Computed values

NiCoGeSi (No. 11) (+2.25% strain applied along the [001] axis) was studied in optB88-vdW, where its N(E) within ~0.2 eV of EF equals 0.419 states/eV per atom.
Au7InO4 (No. 12) (+3% biaxial strain parallel to (100), zero out-of-plane strain) was studied in GGA-PBE, where its average electron effective mass equals 0.76 m₀.
Zn4Pb4S7Se (No. 8) was studied in PET-OMat-S (machine-learned potential), where its volume equals 25.0 A^3/atom.
zinc blende Si0.5Ge0.5 was studied in GW (G0W0@PBE), where its calculated direct band gap equals 2.141 eV.
Within Stillinger-Weber (force field), ordered Zn0.5Hg0.5Te (No. 115) is found to have a volume of 30.9 A^3/atom.
Within GGA-PBE, RhCs2Cl3I3 (No. 160) is found to have a formation energy per atom of -1.08 eV atom⁻¹.
MnCdS2 (No. 8) was studied in GGA-PBE, where its maximum spin magnetic moment on a single atom equals 4.185 μB.
NaI (Fm-3m) was studied in r²SCAN (remark: doubtful: differences from other cells or methods may come from unequal k-meshes, smearings or other settings; without LO-TO splitting), where its top zone-centre optical mode equals 117 cm⁻¹. Measurements on NaI (Fm-3m) find a highest zone-centre phonon of 115 cm⁻¹ (film, far-infrared transmission).